DFT results

[HSE06@PBE] ZnGa2S4, (101) film, about 9 Å thick (on the ordered crystal's own axes), with Te for the outermost S: calculated electronic band gap = 2.41 eV
[RPBE] fcc potassium: calculated electronic band gap = 0.00 eV [experiment: K (bcc, Im-3m): band gap = 0 eV (a metal, no gap)]
[PBEsol] Ca2Si2AsP2Br3 (No. 8): calculated electronic band gap = 0.00 eV
[PBE0@PBE] LaOH (P4/nmm): calculated electronic band gap = 4.16 eV
[LDA] silver oxide, slab cut parallel to the (111) plane, ca. 8 Å thick, outermost oxygen exchanged for sulfur: calculated electronic band gap = 1.01 eV
[PBE] hafnium molybdenum nitride (HfMoN2) (No. 187), (11-20) facet, t_film = 5.4 Å: calculated electronic band gap = 0.00 eV
[GW (G0W0 from PBE)] In2BrCl (Pm): calculated electronic band gap = 1.95 eV
[PBE+D3(BJ)] ZrGeTe4 (No. 36), freestanding sheet, 1L: calculated electronic band gap = 0.62 eV [experiment: ZrGeTe4 (Cmc21): optical gap = 0.5 eV (roughly, an indirect gap, at room temperature, from a Tauc plot, on bulk flakes)]
[HSE06] boron nitride (No. 187), freestanding sheet, 3 layers thick: calculated electronic band gap = 5.75 eV [experiment: BN (P-6m2): optical gap = 6.1 eV (film, 1 layer, 10 K, deep-UV reflectance and photoluminescence)]
[HSE06@PBE] hafnium zirconium sulfide (Hf2ZrS6) (No. 12): calculated electronic band gap = 1.67 eV
[HSEsol] magnesium cadmium zinc selenide (MgCdZn3Se5) (No. 44), (100) facet, t_film = 4.1 Å: calculated electronic band gap = 3.13 eV
[HSE06] indium gallium selenide (In2GaSe3), freestanding sheet: calculated electronic band gap = 2.60 eV